Simulation summary

| Compound | Space group | System | expt. | Theory | Remark | Calculated smallest valence-to-conduction band separation at the same k-point [eV] |
|---|---|---|---|---|---|---|
| monoclinic Mo4Y2O15 | P2_1/c | with r2SCAN cell and atomic positions | - | G₀W₀@r²SCAN, plus r²SCAN's shift by spin-orbit coupling | - | 5.80 |
| orthorhombic Rb4GeP4Se12 | Pca2_1 | - | - | BLYP | it relaxed far from the starting structure | 1.39 |
| monoclinic CdBiO2Cl | P2_1/m | after r2SCAN+rVV10 structural relaxation | - | DD-RSH-CAM with spin-orbit coupling | - | 5.04 |
| chalcopyrite CdGeAs2 | I-42d | on the r2SCAN+rVV10 structure | band gap = 0.53 eV (chalcopyrite, 298 K) | HISS | - | 0.85 |
| monoclinic potassium lead chloride | P2_1/c | - | band gap = 4.79 eV (monoclinic) | r²SCAN+rVV10, corrected for spin-orbit coupling | it relaxed far from the starting structure | 3.47 |
| triclinic niobium pentabromide | P-1 | after r2SCAN+rVV10 structural relaxation | - | G₀W₀@HSE06 | - | 3.32 |
| Cu2CdSiS4 | Pmn21 | on the r2SCAN structure | band gap = 2.45 eV (orthorhombic) | LAK | - | 1.69 |
| monoclinic SnTl2S3 | C2/m | after r2SCAN+rVV10 structural relaxation | band gap = 1.44 eV (monoclinic) | evGW0 | - | 1.99 |
| huntite-type YAB | - | - | optical gap = 7.29 eV (vacuum-ultraviolet transmission cutoff) | vdW-DF-cx | - | 5.53 |
| trirutile cobalt antimonate | - | - | optical gap = 1.82 eV (powder, UV-visible spectroscopy) | PBE0 | - | 2.74 |
| magnetite (ferroferric oxide) | - | - | - | r²SCANh | - | 0.28 |
| rhombohedral arsenic triiodide | R-3 | after r2SCAN+rVV10 structural relaxation | - | G₀W₀@HSE06 | - | 3.33 |
| orthorhombic cadmium antimonide | Pbca | after r2SCAN+rVV10 structural relaxation | - | mTASK | - | 0.90 |
| B3 beryllium selenide | - | with r2SCAN cell and atomic positions | smallest direct gap = 5.5 eV (zincblende, direct gap at zone centre) | GLLB-SC | - | 5.95 |
| antifluorite Li2S | Fm-3m | - | - | PBE0 | - | 6.08 |
| monoclinic ZnB12O24H10 | P2_1/c | after r2SCAN+rVV10 structural relaxation | - | DD-r²SCANH with spin-orbit coupling | - | 10.58 |
| xenotime yttrium phosphate | I4_1/amd | with r2SCAN cell and atomic positions | band gap = 8.1 eV | G₀W₀@r²SCAN | - | 9.29 |
| cubic PdErSb | F-43m | - | - | r²SCANh | 4f levels left out | 1.42 |
| tetragonal SrC2 | I4/mmm | - | - | vdW-DF3-opt2 | - | 2.36 |
| orthorhombic strontium hafnate | Pnma | - | SrHfO3 (Pnma): band gap = 6.1 eV (film, spectroscopic ellipsometry) | HSEsol | - | 5.81 |
| orthorhombic InBiBa2S5 | Cmc2_1 | after r2SCAN+rVV10 structural relaxation | - | an optimally tuned hybrid with spin-orbit coupling | - | 2.79 |
| Cs2Ag2TiS4 | P42/mcm | on the r2SCAN+rVV10 structure | - | G₀W₀@HSE06 | - | 3.51 |
| elpasolite cesium silver indium chloride | - | after r2SCAN+rVV10 structural relaxation | - | HSE06 | - | 2.37 |
| B1 yttrium nitride | - | - | smallest direct gap = 1.45 eV (powder, optical absorption edge) | vdW-DF-cx | - | 0.51 |